Calculated properties

Experiment gives MgO (Fm-3m) a refractive index of 1.74 (periclase, visible light) and an electronic permittivity of 2.95 (rocksalt, single crystal, 295 K, infrared reflectance).
Q: What does r²SCAN shifted to the HSE06 gap give for MgO?
A: The n$_∞$ is 1.68, the high-frequency dielectric constant ε$_∞$ is 2.84, the n at 589 nm is 1.70, the Abbe value is 68, the direct-transition absorption onset at α = 1 × 10⁴ cm⁻¹ is 6.54 eV and the theoretical E$_{onset}$ − E$_g$ is 0.00 eV.

Q: What does r²SCAN+U+rVV10 shifted to the HSE06 gap give for CsLiFe2Cl8 (space group C2/m)?
A: The n$_∞$ is 1.75, the high-frequency dielectric constant ε$_∞$ is 3.07, the n at 589 nm is 1.81, the long-wavelength birefringence is 0.019, the birefringence Δn at 589 nm is 0.022 and the Abbe value is 16.

Q: What does r²SCAN+rVV10 shifted to the HSE06 gap give for C$_9$H$_4$Br$_3$N (space group P2$_1$/c)?
A: The n$_∞$ is 1.97, the high-frequency dielectric constant ε$_∞$ is 3.90, the n at 589 nm is 2.06, the long-wavelength birefringence is 0.539, the birefringence Δn at 589 nm is 0.638 and the Abbe value is 14.

Task: estimate the r²SCAN shifted to the HSE06 gap result for PuCa$_2$Cs$_3$O$_6$ (space group C2/m).
Answer: n$_∞$ 1.90, high-frequency dielectric constant ε$_∞$ 3.60, n at 589 nm 1.93, long-wavelength birefringence 0.036, birefringence Δn at 589 nm 0.035 and Abbe value 31

Experiment gives Ti3Bi4O12 (phase not stated) a refractive index of 2.59 (single crystal).
Task: estimate the r²SCAN shifted to the HSE06 gap + spin-orbit coupling result for Ti$_3$Bi$_4$O$_{12}$ (space group Cc).
Answer: n$_∞$ 2.43, high-frequency dielectric constant ε$_∞$ 5.90, n at 589 nm 2.53, long-wavelength birefringence 0.058, birefringence Δn at 589 nm 0.070 and Abbe value 19

Q: What does r²SCAN shifted to the HSE06 gap give for TiNa$_8$P$_4$ (space group Fd$\bar{3}$m)?
A: The n$_∞$ is 2.50, the high-frequency dielectric constant ε$_∞$ is 6.24, the n at 589 nm is 3.19, the direct-transition absorption onset at α = 1 × 10⁴ cm⁻¹ is 2.16 eV, the theoretical E$_{onset}$ − E$_g$ is 0.09 eV and the direct-transition absorption onset at α = 10 × 10⁴ cm⁻¹ is 2.26 eV.

Task: estimate the r²SCAN shifted to the HSE06 gap result for SrEuCN$_2$Cl$_2$ (space group Cm).
Answer: n$_∞$ 1.79, high-frequency dielectric constant ε$_∞$ 3.20, n at 589 nm 1.83, long-wavelength birefringence 0.218, birefringence Δn at 589 nm 0.236 and Abbe value 22

Task: estimate the r²SCAN+rVV10 shifted to the HSE06 gap result for HfGa$_2$BaCl$_8$ (space group P2/m).
Answer: n$_∞$ 1.93, high-frequency dielectric constant ε$_∞$ 3.72, n at 589 nm 2.00, long-wavelength birefringence 0.131, birefringence Δn at 589 nm 0.175 and Abbe value 17

Q: What does r²SCAN+rVV10 shifted to the HSE06 gap give for C$_{12}$H$_{16}$CuN$_4$O$_4$ (space group P2$_1$/c)?
A: The n$_∞$ is 1.61, the high-frequency dielectric constant ε$_∞$ is 2.59, the n at 589 nm is 1.63, the long-wavelength birefringence is 0.070, the birefringence Δn at 589 nm is 0.074 and the Abbe value is 45.

Q: What does r²SCAN+rVV10 shifted to the HSE06 gap give for C$_{16}$H$_{12}$O$_2$S$_2$ (space group P2$_1$/c)?
A: The n$_∞$ is 1.95, the high-frequency dielectric constant ε$_∞$ is 3.81, the n at 589 nm is 2.06, the long-wavelength birefringence is 0.584, the birefringence Δn at 589 nm is 0.713 and the Abbe value is 9.9.

Q: What does r²SCAN shifted to the HSE06 gap give for InIrNbLi (space group F$\bar{4}$3m)?
A: The n$_∞$ is 4.55, the high-frequency dielectric constant ε$_∞$ is 20.7, the n at 589 nm is 6.81, the direct-transition absorption onset at α = 1 × 10⁴ cm⁻¹ is 1.61 eV, the theoretical E$_{onset}$ − E$_g$ is 0.51 eV and the direct-transition absorption onset at α = 10 × 10⁴ cm⁻¹ is 1.83 eV.

Q: What does r²SCAN shifted to the HSE06 gap give for Eu$_2$TeF$_2$ (space group I4/mmm)?
A: The n$_∞$ is 2.19, the high-frequency dielectric constant ε$_∞$ is 4.80, the n at 589 nm is 2.37, the long-wavelength birefringence is 0.093, the birefringence Δn at 589 nm is 0.105 and the direct-transition absorption onset at α = 1 × 10⁴ cm⁻¹ is 2.39 eV.